crystal; space group; system; theory; remark; result; lab value
MoP2Se2; P3m1; -; r2SCAN+D4; -; V/N 21.1 Å³/atom; -
YReB2; Pnma; -; DFT-r2SCAN; -; "mass density 9.75 g/cm3; E_hull (compound itself excluded from the hull) -10 meV per atom; E_coh 6.59 eV atom⁻¹; electronic DOS g(EF) 0.12 per eV per atom"; -
LaRh6Si4; P-6m2, hexagonal; -; r2SCAN, harmonic; -; "frequency of the lowest-lying optic mode at the Brillouin-zone centre (r²SCAN, imaginary taken as negative) 106 cm⁻¹; highest Γ-point phonon frequency without LO-TO splitting (r2SCAN) 388 cm⁻¹; DFT (r2SCAN) frequency of the lowest-lying period-doubling lattice mode (imaginary taken as negative) 73 cm⁻¹; most negative vibrational frequency with the r2SCAN meta-GGA (0 if all frequencies are real) 0 cm⁻¹; highest frequency in the r²SCAN phonon dispersion 388 cm⁻¹; r²SCAN mean phonon frequency 219 cm⁻¹"; -
CaCu5-type SrCu5; -; -; DFT-r2SCAN; -; V/N 15.7 Å³/atom; volume 16.21 Å³/atom (diffraction)
Li2Hg2Te3; Imm2; -; r2SCAN+rVV10; -; V/N 31.3 Å³/atom; -
SrPb2I6; P-31m, trigonal; -; r2SCAN+rVV10; -; low-frequency dielectric constant 11.1; -
gamma-tellurium dioxide; -; -; DFT-r2SCAN; -; net spin moment 0.00 Bohr magnetons per atom; -
MoSe2O7; C2, monoclinic; -; r2SCAN+rVV10; -; net spin moment 0.00 Bohr magnetons per atom; -
CaSi2H4I2; Fmm2, orthorhombic; -; rev-vdW-DF2; -; "mass density 3.09 g/cm3; E_hull (compound itself excluded from the hull) 82 meV per atom"; -
LiHS; P4/nmm; -; DFT-r2SCAN; -; V/N 17.1 Å³/atom; LiHS (Ama2): volume 15.90 Å³/atom (diffraction)
potassium calcium iodide (KCaI3); Pnma, orthorhombic; -; r2SCAN+rVV10; -; V/N 39.4 Å³/atom; -
RbAg2HS2; I4mm, tetragonal; -; r2SCAN with independent particles and r2SCAN's gap, where absorption reaches 1 per μm; by direct transitions alone, 0.22 eV above the indirect gap; optical absorption edge taken at α = 1 μm⁻¹ 1.55 eV; -
orthorhombic perovskite cesium strontium chloride; -; -; r2SCAN+rVV10; -; V/N 34.7 Å³/atom; -
YBiNb2O8; C2, monoclinic; -; G0W0@r2SCAN (with r2SCAN's spin-orbit coupling added); -; "computed smallest direct gap from G0W0 with spin-orbit coupling 4.35 eV; computed energy difference between the lowest direct and fundamental quasiparticle gaps (G₀W₀ including spin–orbit coupling) 0.30 eV"; -
MgCuSn; P4/nmm; wavelength: 633, thickness: 10; DFT-PBEsol; -; "lowest plasma energy ħω_p over all polarisations 4.94 eV; spectral reflectance at 633 nm 32 %; localised surface plasmon Q factor (−ε1/ε2) for 633 nm light 0.00; perceptual lightness L* 77; redness (a*) -13; b* -13"; -
CaPtRh2O6; C2/m, monoclinic; -; DFT-r2SCAN; -; V/N 13.0 Å³/atom; -
RbCdSb; P-6m2, hexagonal; -; r2SCAN+rVV10; -; "mass density 4.80 g/cm3; E_hull (compound itself excluded from the hull) 27 meV per atom; E_coh 2.13 eV atom⁻¹"; -
Li3Al2; R-3m, rhombohedral; -; DFT-r2SCAN; -; "r2SCAN electron-phonon resistivity at 300 K in the lowest-resistivity direction 9.79 μΩ·cm; ratio of the largest to the smallest principal resistivity calculated with r2SCAN 1.26; electrical resistivity due to phonon scattering at 77 K, calculated with Ziman's formula and the r2SCAN functional 1.03 μΩ·cm; r2SCAN phonon-limited TCR at 300 K 0.405 % per K; r2SCAN Drude scattering time τ at 300 K 16.3 fs; Drude plasma frequency calculated with r2SCAN 5.35 eV"; -
sodium hexafluoroyttrate (Na3YF6); Fm-3m, cubic; -; r2SCAN+rVV10; without LO-TO splitting; ω_max(Γ) 548 cm⁻¹; -
Ba2Y5Mg6; I4/mmm, tetragonal; -; DFT-r2SCAN; the magnetic order is undecided; net spin moment 0.04 Bohr magnetons per atom; -
AuI; I41/amd; -; r2SCAN+D4; -; "highest hole effective mass in any crystal direction 0.83 m_e; hole DOS mass 1.29 m_e; energy separation between the highest and second-highest valence bands at the VBM k-point 0.00 eV; smallest separation ΔE_min to the next band for near-edge hole states 0.00 eV"; -
Ta3O6N; Cc, monoclinic; -; DFT-r2SCAN; -; formation energy -2.76 eV atom⁻¹; -
ZrTaTc2; Fm-3m, cubic; -; r2SCAN with the coupling to phonons; -; γ (r2SCAN) 13.87 mJ/(mol K²); -
ilmenite-type nickel titanate; -; -; r2SCAN+U; -; computed band gap 2.46 eV; -
Rb4WRe2O12; P-3; -; DFT-r2SCAN; -; lowest optical phonon frequency at Γ 11 cm⁻¹; -
RbLuHgSe3; Cmcm, orthorhombic; -; r2SCAN, of the electrons alone, at long wavelengths; -; "linear birefringence 0.487; optical index n 2.393"; -
defect chalcopyrite zinc indium selenide; -; temperature: 300, bands: hse06, carriers: holes, doping: 19; perturbation theory (r2SCAN); -; optical dielectric constant (AMSET input) 6.8; -
Y2Ir; Pbcm, orthorhombic; -; r2SCAN, from the Fermi surface; -; mean plasma frequency 2.52 eV; -
aluminum tantalate (AlTaO4); P2/c, monoclinic; -; DFT-r2SCAN; -; V/N 10.0 Å³/atom; AlTaO4 (C2/m): volume 11.73 Å³/atom (diffraction)
terbium phosphate (TbPO4); Cmcm, orthorhombic; -; DFT-r2SCAN; 4f moments left out; net spin moment 0.00 Bohr magnetons per atom; -
CaHgPb; P6_3mc, hexagonal; -; DFT-r2SCAN; -; formation energy -0.52 eV atom⁻¹; -
Ca4LaO(BO3)3; Cm; -; DFT-r2SCAN; -; V/N 12.9 Å³/atom; volume 13.01 Å³/atom (diffraction)